At the r2SCAN-L level, Ni₂GaS₃ (Cm, no. 8) (ordered Cm structure) shows a calculated band gap of 0.00 eV. According to rigid-ion Morse (force field), MgAl₂O₄ spinel (-0.75% axial strain in the [111] direction) has a volume of 9.4 Å³ per atom. In experiments on unstrained MgAl2O4 (Fd-3m), the volume is 9.45 Å³/atom (diffraction).